MgCd4ZnTe6 in Cm, +1% biaxial strain in the (001) plane, other dimensions held
functional: DFT (PBE)
calculated VBM–CBM gap: 0.8 eV

ordered CuIn0.5Ga0.5O2 in P-3m1
functional: GW (G0W0 from PBEsol)
calculated smallest direct gap: 1.983 eV

NiSi2 in Fm-3m
functional: DFT (PBE)
a-axis lattice constant: 5.444 Å
ρ: 4.729 g/cm^3
average nearest-neighbor distance: 2.357 Å
minimum distance from Ni to any other atom: 2.357 Å
experiment: a = 5.406 Å (cubic Fm-3m, diffraction), density = 4.8 g/cm³ (cubic, calculated from X-ray lattice constants)

Ta3TiSe8, 2D sheet
functional: DFT (PBE)
mean density of states in a window of roughly ±0.2 eV centred on EF: 0.421 states/eV per atom

ordered Ga0.75Al0.25Sb in R3m
functional: DFT (PBE)
atomic volume: 31 Å³/atom

AlBNSb in Cm
functional: r2SCAN+rVV10
ρ: 4.601 g/cm^3
average nearest-neighbor distance: 1.863 Å
a-axis lattice constant: 16.68 Å
b-axis lattice constant: 3.117 Å
lattice constant c: 4.837 Å
interaxial angle β in the conventional cell: 94.90 degrees

NbWCo6 in P-6m2
functional: rSCAN
remark: doubtful: it includes the strain energy of another functional's geometry
formation energy per atom: 0.0 eV per atom

HfMoC in P3m1
functional: PET-OMAD-S (machine-learned potential)
isotropic shear modulus μ (Hill approximation): 76.57 GPa
Hill-averaged Young's modulus: 204.2 GPa
elastic constant C11: 375.0 GPa
elastic constant C12: 108.2 GPa
elastic constant C13: 124.8 GPa
elastic constant C33: 371.0 GPa

Ta2Nb4C3 in P-3m1
functional: LAK
remark: doubtful
mean density of states in a window of roughly ±0.2 eV centred on EF: 0.241 states/eV per atom

Ca2BiTaO6 in P21/c, under an applied pressure of 16 GPa
functional: SevenNet-l3i5 (machine-learned potential)
atomic volume: 13 Å³/atom

LaYO3 in P3m1
functional: TPSS
calculated VBM–CBM gap: 3.9 eV

WTeO6 in P4mm
functional: vdW-DF-cx
remark: doubtful
harmonic average of the effective mass of holes over crystal directions: 1.540 m_e